First-principles data

tetragonal ordered HfGe0.5Si0.5Se (P4/nmm, No. 129) by r²SCAN → density 9.22 g/cm³, energy above competing phases 7 meV/atom, cohesive energy 5.45 eV/atom, states at Fermi level 0.12 per eV per atom
K2LiAl3F12 (R-3m) by r²SCAN → energy of formation -3.64 eV per atom
monoclinic RuOF3 (Cc, No. 9) by a study of an altermagnet's splitting in HSE06 (with r2SCAN's k-mesh correction) (remark: from a coarse k-mesh) → mean altermagnetic splitting in HSE06 0.044 eV
SrCaMn2O2S2 (P3m1), transition: Néel by r2SCAN fit to orders → Curie-Weiss temperature by the fit to orders -720 K
tetragonal ReRuO4 (I4_1md, No. 109) by PBEsol → density 9.23 g/cm³, states at Fermi level 0.54 per eV per atom
orthorhombic Rh2O3 (rhodium(III) oxide) (Fddd, No. 70) by DD-r2SCANH with spin-orbit coupling → calculated band gap 1.02 eV [observed: Rh2O3 (I, R-3c): band gap 1.4 eV]
tetragonal MnCsP (P4/nmm, No. 129) by r²SCAN → largest atomic moment 3.79 μB, magnetisation 0.00 T, size of the spin polarisation at Fermi level 0.0 %, lead of parallel spins over the best other order -368 meV per magnetic atom
rhombohedral ordered Ba0.45Sr0.55O (R-3m, No. 166) by r²SCAN → bulk modulus 84 GPa
TiGeSi (Fdd2) by r²SCAN → bulk modulus 135 GPa
cubic BiNiLi (F-43m, No. 216) by r²SCAN → density 8.27 g/cm³, energy above competing phases 122 meV/atom, cohesive energy 3.00 eV/atom, states at Fermi level 0.56 per eV per atom
rhombohedral IrLuF6 (R-3, No. 148) by PBE → net moment 0.00 μB per atom
ilmenite-type magnesium metastannate by PBEsol → mean linear thermal expansion at 300 K in the full quasi-harmonic approximation by PBEsol 8.3 10⁻⁶/K, share of the other modes' expansion at 300 K that stiffening modes cancel, by PBEsol 0.0 %
orthorhombic NiCo3B2 (Fmm2, No. 42) by r²SCAN → volume 8.6 Å³ per atom
monoclinic HfK2S3 (C2/m, No. 12) by r²SCAN → energy of formation -1.72 eV per atom
cubic Al3Ni3Si4 (Im-3m, No. 229) by r²SCAN → density 4.61 g/cm³, energy above competing phases 134 meV/atom, cohesive energy 4.68 eV/atom, states at Fermi level 0.15 per eV per atom
Li2MnVO4 (Imma) by r2SCAN+U → volume 9.3 Å³ per atom
cubic potassium hexafluoroaluminate by HSE06 → calculated band gap 8.83 eV
orthorhombic BeNi2Ge2 (Pnma, No. 62) by r²SCAN → density 7.53 g/cm³, energy above competing phases 126 meV/atom, cohesive energy 4.34 eV/atom, states at Fermi level 0.32 per eV per atom
rhombohedral CsICl2 (cesium dichloroiodide) (R-3m, No. 166) by r²SCAN → energy of formation -1.32 eV per atom [observed: formation enthalpy -511 kJ/mol (powder, reaction calorimetry with aqueous silver nitrate)]
rhombohedral Na3YBr6 (sodium yttrium bromide) (R-3, No. 148) by r2SCAN+rVV10 → net moment 0.00 μB per atom
monoclinic Rb2SF6 (Pc, No. 7) by r²SCAN → net moment 0.00 μB per atom
trirutile Fe2LiF6 (P4_2nm, No. 102) by r2SCAN+U → net moment 0.00 μB per atom
K3InBr4 (I4/mmm) by an optimally tuned hybrid with spin-orbit coupling → calculated band gap 4.04 eV
LiFe2RuO6 (R3) by r2SCAN+rVV10 → net moment 0.30 μB per atom